Computed values

VASP (PBEsol, Makov-Payne) gives fourfold-coordinated vacancy adjacent to Mg in ZrO2 at Δμ(O) = −3 eV a thermal trap depth of the first electron of 0.743 eV, a relaxation energy of the first added electron of 0.945 eV and a correlation energy (U) of 0.346 eV. DFT (PBE) gives the Rb-Ni-Sn compound RbNi3Sn5 [P6/mmm, #191] a ρ of 6.08 g cm⁻³, a ΔE vs. competing phases of 23 meV per atom, an energy of cohesion of 3.64 eV per atom and a total DOS at the Fermi energy of 0.63 per eV per atom. DFT (PBEsol) gives K2MoO4 (potassium molybdate) [Fddd, #70] a mean atomic volume of 19.2 Å3/atom. When K2MoO4 (C2/m) is measured, the volume is 18.21 Å³/atom (diffraction). r2SCAN+rVV10 gives CaPd2Ge2 (calcium palladium germanide) [I4/mmm, #139] a ρ of 7.14 g cm⁻³, a ΔE vs. competing phases of -21 meV per atom, an energy of cohesion of 4.58 eV per atom and a total DOS at the Fermi energy of 0.50 per eV per atom. r2SCAN+rVV10 predicts that a (110)-oriented surface of chalcopyrite cadmium germanium arsenide has an electron affinity (semilocal DFT) of 4.62 eV and an IE (semilocal DFT) of 4.96 eV. r2SCAN meta-GGA predicts that Mg3Pt3Bi2Sb (magnesium platinum bismuth antimonide) [P3m1, #156] has a net spin moment of 0.00 μ_B/atom. r2SCAN meta-GGA gives LuZrPd2 [Pmmn] a mean atomic volume of 19.9 Å3/atom. r2SCAN meta-GGA gives SiO2: α-quartz with 1 O and 3 H added, and 1 Si removed, structure 41a4f3 an E − E_start of -11.59 eV. r2SCAN meta-GGA gives the Mg-Rh-Pt compound Mg4Rh2Pt [I4/mmm, #139] a ρ of 7.50 g cm⁻³, a ΔE vs. competing phases of 16 meV per atom, an energy of cohesion of 3.93 eV per atom and a total DOS at the Fermi energy of 0.31 per eV per atom. r2SCAN+rVV10 gives Y3AsO6 [P-1, #2] a mean atomic volume of 15.1 Å3/atom. r2SCAN+rVV10 gives the (100) surface of Ge2TeS3 [C2] an E_surf of 0.59 J/m². VASP (PBEsol) predicts that Ge with 35% Si, doped with 10^19.5 cm⁻³ Ga, grown at 900 °C (remark: in holes, at the solubility limit) has a log10 doping limit (cm⁻³) of 20.81. DFT (PBE) predicts that a (001)-oriented surface of RbLaRu4As4 (rubidium lanthanum ruthenium arsenide) [P4/mmm, #123] has an electron work function of 1.19 eV. Our DFT code (PBEsol) predicts that TiN: the TiN(001) surface with 2 O, 1 W and 3 H added, structure 7d3f46 has an E − E_start of -0.23 eV. r2SCAN meta-GGA gives cubic inverse perovskite Ca3SiO a mean atomic volume of 20.7 Å3/atom. In the lab, Ca3SiO (Pnma) shows a volume of 20.98 Å³/atom (diffraction). r2SCAN meta-GGA gives the Lu-Pd compound Lu2Pd [I4/mmm, #139] a calculated band gap of 0.00 eV.